With DD-RSH-CAM with spin-orbit coupling, we obtain for barium tungsten oxide (Ba2WO5) [Cmc21] a calculated band-gap energy of 6.24 eV. In experiments on Ba2WO5 (Pnma), the band gap is 3.9 eV (powder, UV-vis diffuse reflectance).